DFT results

Formula; Space group; Case; Functional; Remark; Result; expt.
caesium sulphide (Cs2S); -; 2D slab; HSE06; -; theoretical Eg 1.9 eV; -
Al2Au; Fm-3m; on the lattice of Al2Cu; PBEsol; -; lowest optical phonon frequency at Γ (imaginary shown as negative) 298.7 cm⁻¹; -
ordered MoS1.5Se0.5; P3m1; -3% biaxial strain in the (0001) plane; GW (G0W0 from LDA); doubtful; theoretical Eg 1.3 eV; MoS1.5Se0.5 (alloy, P63/mmc): optical gap 1.79 eV (1 layer, photoluminescence)
ZrTaC2; Pmmm; -; PBE; -; electronic density of states near the Fermi level (within about 0.2 eV) 0.424 states/eV per atom; -
HAlO2; Pmmn; -; PBE+D3(BJ); -; formation enthalpy -2.3 eV per atom; HAlO2 (boehmite, Cmcm): formation enthalpy -2.591 eV/atom (298 K)
ordered BaZr0.5Ti0.5O3; Pmm2; at 3 GPa; PBEsol; -; theoretical Eg 2.3 eV; BaZr0.5Ti0.5O3 (alloy, Pm-3m) at ambient pressure: band gap 3.3 eV (diffuse reflectance)
Pt4Ni4GeSi7; Pm; -; PBEsol; -; formation enthalpy -0.6 eV per atom; -
InScAl2Sb4; Pmm2; -; PET-OMAD-S (machine-learned potential); -; formation enthalpy -0.1 eV per atom; -
Li2MgPb; Fm-3m; -; PBEsol; -; volume 19 Å^3/atom; volume 19.49 Å³/atom (diffraction)
TaNbO5; I4mm; -; PBEsol+U; -; volume 19 Å^3/atom; -
NbRu; P4/mmm; -2.4% uniaxial strain along [110]; PET-OMat-S (machine-learned potential); -; "ΔE vs. the undeformed cell 3.494 meV per atom; uniaxial stress (tension positive) -2.769 GPa"; -
WSiC2; R3m; -; PBE; -; volume 12 Å^3/atom; -
InAlGa2S6; Cm; +0.75% uniaxial strain along [010]; PET-OMat-S (machine-learned potential); -; volume 21 Å^3/atom; -
RuPd; R-3m; -; PBEsol; -; "electronic density of states near the Fermi level (within about 0.2 eV) 1.413 states/eV per atom; ⟨vF⟩ 3.841 10⁵ m/s"; -
Sc2InGaS6; P-3m1; -; PBE; -; formation enthalpy -1.0 eV per atom; -
La2PbHfO6; R-3; +3% biaxial strain in the (0001) plane; PET-MAD-S 1.6 (machine-learned potential); -; volume 17 Å^3/atom; -
Sc3TaO7; C222_1; +1% biaxial strain in the (001) plane; PBE; -; "maximum first-shell Ta–neighbour separation r_max 2.058 angstrom; lattice strain Δd/d0 of the (001) planes -0.673 %"; -
Fe3Co2Ni; P4/mmm; +2% uniaxial strain along [001]; LDA; -; total magnetic moment per atom 2.0 μ_B/atom; -
LiSbTi2S6; R3; -0.75% uniaxial strain along [0001]; PBE0; -; theoretical Eg 1.7 eV; -
HfWNbN3; Imm2; -; PET-MAD-S 1.6 (machine-learned potential); without LO-TO splitting; maximum zone-center phonon frequency (no LO-TO splitting) 619 cm⁻¹; -
Fe3In; Pm-3m; -; PW91; -; total magnetic moment per atom 1.8 μ_B/atom; -
cobalt monophosphide (CoP); P-6m2; -; r²SCAN; -; "ρ 6.371 g/cm3; mean NN distance 2.276 angstrom; a-axis length 3.313 angstrom; unit cell dimension c 2.465 angstrom; d_min(Co–any atom) 2.276 angstrom"; CoP (MnP type, Pnma): density 6.24 g/cm³
ordered Mg0.25Cd0.75Se; Amm2; +1.5% uniaxial strain along [100]; PBE; -; theoretical Eg 0.8 eV; -
magnesium silicon nitride (MgSiN2); P-6m2; -; r2SCAN+D3(BJ); doubtful; formation enthalpy 0.3 eV per atom; -
tin(IV) oxide (SnO2); Fddd; -; MACE-MPA-0 (machine-learned potential); -; volume 23 Å^3/atom; SnO2 (P42/mnm): volume 11.97 Å³/atom (diffraction)
Zr2Ta5C7; C2/m; +0.8% uniaxial strain along [001]; PBEsol; -; "a-axis length 10.53 angstrom; lattice parameter b 3.177 angstrom; unit cell dimension c 9.613 angstrom; ρ 12.16 g/cm3; mean NN distance 2.227 angstrom; minimum distance from Zr to its nearest neighbors 2.279 angstrom"; -
A7 elemental antimony; -; +0.75% uniaxial strain along [0001]; PBE; -; volume 32 Å^3/atom; unstrained Sb (R-3m): volume 30.14 Å³/atom (diffraction)
ordered Ge1.5Si1.5N4; Pm; -; mBJ; doubtful; mh* (harmonic average over directions) 1.971 m_e; -
ordered In0.75Ga0.25Te0.5Se0.5; F222; +1% uniaxial strain along [001]; PBEsol; -; volume 28 Å^3/atom; -
TiNiSi2; P4/mmm; +1% biaxial strain in the (001) plane; PBE; -; volume 13 Å^3/atom; -
zinc(II) sulfide (ZnS); P6_3mc; -; MACE-MPA-0 (machine-learned potential); -; volume 20 Å^3/atom; ZnS (4-layer polytype, P63mc): volume 19.81 Å³/atom (diffraction)
TiRu3O8; Immm; -; PBE+D2; -; electronic density of states near the Fermi level (within about 0.4 eV) 0.660 states/eV per atom; -